Computed values

## Zr3O (R-3c), +2.25% [11-20] uniaxial strain, lateral dimensions fixed
PET-OMat-S (machine-learned potential) results
strain energy: 5.072 meV per atom
uniaxial stress (tension positive): 3.872 GPa

## CoFe6Ni7 (P4/mmm)
PBEsol results
average DOS within approximately ±0.4 eV of the Fermi level: 0.890 states/eV per atom
near-EF spin polarization: -33.68 %
largest local magnetic moment (spin contribution): 2.517 μ_B

## Hf2MnS4 (C2/m)
HSE06 results
largest local magnetic moment (spin contribution): 4.290 μ_B

## NaCrHfTe4 (Cm), spins alternating (001) planes
HSE06 results
calculated E_gap: 0.62 eV

## AgCu2SbSe4 (I-42m)
r2SCAN results
C33: 74.24 GPa
C44: 24.66 GPa
Poisson's ratio (Voigt–Reuss–Hill average): 0.359
longitudinal sound velocity vl (polycrystalline): 3.828 km s⁻¹
S-wave velocity of the polycrystalline material: 1.797 km s⁻¹
Debye temperature (elastic): 208.3 K

## MgSb4O8 (P-1), constrained to the MgBi4O8 lattice
r2SCANh results
calculated lowest direct band-gap energy E_dir: 2.797 eV
median photon energy of the optical transitions: 6.383 eV

## La3TiAl2O9 (P-3m1), (11-20) biaxial strain, ε∥ = +3%, ε⊥ = 0
r2SCAN results
largest local magnetic moment (spin contribution): 0.752 μ_B
strain energy: 16.44 meV per atom
mean in-plane stress σ∥ (positive = tensile): 11.03 GPa

## Sn4SO7 (R3), +4.5% shear strain between [0001] and [1-100]
PBEsol results
strain energy: 5.652 meV per atom
τ_shear: 3.287 GPa

## Cd3PtGa3Ge2 (P-62m), at 6 GPa
HSE06 results
calculated E_gap: 0.00 eV

## cubic NO2
r2SCAN+D3(BJ) results
electron effective mass: 4.55 mₑ

## MnCo2Pt8 (C2/m)
PBEsol results
E_form: -0.12 eV/atom

## Y6CoBiSb (P-6), biaxially strained by +1% in the (10-10) plane
PBEsol results
strain energy: 1.635 meV per atom
mean in-plane stress σ∥ (positive = tensile): 0.967 GPa

## ScAl4N5 (Immm), biaxially strained by -3.6% in the (001) plane
MACE-MPA-0 (machine-learned potential) results
atomic volume: 8.7 Å³ per atom

## Rh4IrPtAl6 (P4/mmm)
PET-OMat-S (machine-learned potential) results
lowest zone-center optical phonon frequency (negative if imaginary): 47.93 1/cm

## Pt2Se3 (R-3m)
BEEF-vdW results
E_form: -0.31 eV/atom

## Y3InTe6 (R3m)
HSE06+D3(BJ) results
calculated lowest direct band-gap energy E_dir: 1.524 eV

## LiAlO2 (Aem2)
r2SCAN results
E − E(I-42d ordering): 94.88 meV per atom

## Fe2IrRh3Pt3 (Cm), biaxially strained by +1% in the (010) plane
HSE06 results
remark: not the ground state
average DOS within approximately ±0.2 eV of the Fermi level: 0.569 states/eV per atom
near-EF spin polarization: -9.42 %
largest local magnetic moment (spin contribution): 3.642 μ_B

## MnBr3 (R-3), nonmagnetic calculation
PBE0-1/3 results
calculated E_gap: 4.15 eV

## Zr5Al3 (I4/mcm)
GAM results
atomic volume: 20.3 Å³ per atom

## Cs2MnBr4 (I4/mmm)
HSE06 results
remark: not the ground state
D_calc: 3.992 g/cm3
average nearest-neighbor distance: 2.984 Å
lattice constant a: 5.474 Å
cell length c: 17.78 Å
first-shell ⟨d⟩ at the Br site: 2.716 Å
measured: Cs2MnBr4 (orthorhombic, Pnma): density = 3.92 g/cm³ (X-ray density)

## FeGa2Al6 (P-62m), parallel spin alignment
LDA results
average DOS within approximately ±0.4 eV of the Fermi level: 0.357 states/eV per atom
near-EF spin polarization: -0.24 %
largest local magnetic moment (spin contribution): 0.330 μ_B

## PtMo2Se2Te4 (P-6m2), biaxially strained by +2% in the (0001) plane
HSE12 results
average DOS within approximately ±0.2 eV of the Fermi level: 0.186 states/eV per atom

## MoNi3 (R-3m)
HSEsol results
atomic volume: 11.9 Å³ per atom
measured: MoNi3 (Pmmn): volume = 11.90 Å³/atom (diffraction)

## Ga2Al4N3As3 (Cm)
r2SCAN results
E_form: -0.61 eV/atom

## KMn2H7 (Cmmm)
TM results
remark: doubtful: it includes the strain energy of another functional's geometry
E_form: 0.00 eV/atom

## Hg4MnSe4Te (I-4)
PBEsol results
average DOS within approximately ±0.2 eV of the Fermi level: 0.058 states/eV per atom
near-EF spin polarization: 66.69 %
largest local magnetic moment (spin contribution): 4.117 μ_B
magnetocrystalline anisotropy energy (positive for an easy axis): -0.004 meV per atom
Ku: -0.022 MJ/m³
mL (most magnetic element): 0.013 μ_B

## Li2MgCdN2 (R3m)
PBEsol+SOC results
electron effective mass: 0.11 mₑ

## MgTeMoO6 (P21212), +3% biaxial strain in the (001) plane
DD-r2SCANH results
calculated E_gap: 4.96 eV

## YScAl2N4 (I-4m2)
r2SCAN results
atomic volume: 11.0 Å³ per atom

## CsK3S2 (Ibam)
PBEsol results
electron effective mass: 0.36 mₑ

## PbZnSeTe (P2/m)
PET-MAD-S 1.6 (machine-learned potential) results
E_form: -0.44 eV/atom